Within G0W0 from HSE06, Ag4Hg3Se9Sn2 (P1) is found to have a minimum direct energy gap Eg from HSE06-based G₀W₀ of 1.26 eV and a G0W0 offset of the lowest direct gap above the band gap (HSE06 starting point) of 0.00 eV. CdCs2O4Pb (I-4) was studied in G0W0 from HSE06, where its minimum direct energy gap Eg from HSE06-based G₀W₀ equals 3.19 eV and its G0W0 offset of the lowest direct gap above the band gap (HSE06 starting point) equals 0.00 eV. Ag2Cl4HgZn (I-42m) was studied in G0W0 from HSE06, where its minimum direct energy gap Eg from HSE06-based G₀W₀ equals 4.85 eV and its G0W0 offset of the lowest direct gap above the band gap (HSE06 starting point) equals 0.98 eV. When Cd0.5Ca0.5O (alloy, Fm-3m) is measured, the optical gap is 2.83 eV. CaCdO2 (P4/mmm) was studied in G0W0 from HSE06, where its minimum direct energy gap Eg from HSE06-based G₀W₀ equals 3.53 eV and its G0W0 offset of the lowest direct gap above the band gap (HSE06 starting point) equals 1.09 eV. Within G0W0 from HSE06, Ca2O3Zn (Cmc2_1) is found to have a minimum direct energy gap Eg from HSE06-based G₀W₀ of 5.29 eV and a G0W0 offset of the lowest direct gap above the band gap (HSE06 starting point) of 0.19 eV. Cd5Cs4PdS8 (C2) (start: HSE06) was studied in G0W0 from HSE06, where its minimum direct energy gap Eg from HSE06-based G₀W₀ equals 3.30 eV and its G0W0 offset of the lowest direct gap above the band gap (HSE06 starting point) equals 0.11 eV. BiF6KTl (Pc) was studied in G0W0 from HSE06, where its minimum direct energy gap Eg from HSE06-based G₀W₀ equals 5.33 eV and its G0W0 offset of the lowest direct gap above the band gap (HSE06 starting point) equals 0.00 eV. Experimentally, AsSi (C2/m) has a band gap of 1.45 eV (powder, diffuse reflectance). Within G0W0 from HSE06, AsSi (Fd-3m) (start: HSE06) is found to have a minimum direct energy gap Eg from HSE06-based G₀W₀ of 2.99 eV and a G0W0 offset of the lowest direct gap above the band gap (HSE06 starting point) of 0.03 eV.